Calculated properties

In experiments on BaSe3 (P-421m), the volume is 28.15 Å³/atom (diffraction). According to DFT-PBEsol, BaSe3 [C2/m] has a mean atomic volume of 28.1 Å3/atom.